Calculated properties

We ran r²SCAN on LiCrP₂O₇ (P2₁) and found that its cell length a is 4.791 Å, its lattice parameter b is 8.004 Å and its lattice parameter c is 6.935 Å. As measured, LiCrP2O7 (P21) has a = 4.787, b = 8.005, c = 6.909 Å (single crystal, 296 K, single-crystal X-ray diffraction, on the paper's own axes).
We ran r²SCAN on Cd_Pd (5-fold site) in Y₂Pd₃PtGe₄ (C222) (on 1 of 9 sublattice sites) and found that its cell length a is 5.985 Å, its lattice parameter b is 6.002 Å, its lattice parameter c is 10.39 Å, its mean dopant–neighbour distance over the 5 closest atoms is 2.659 Å and its relative change in mean atomic volume is 1.950 %.
We ran HSE on Co_B in c-BN (on 1 of 27 sublattice sites) and found that its calculated electronic gap between occupied and empty levels is 0.000 eV, its total spin moment per cell is 2 μB and its largest local magnetic moment (spin contribution) is 1.850 μB.
We ran GGA-PBEsol on Cᵢ⁰ in CoPt₆Sn (P4/mmm) (cell size N_atoms = 32) (remark: doubtful) and found that its total spin moment per cell is 1.938 μB.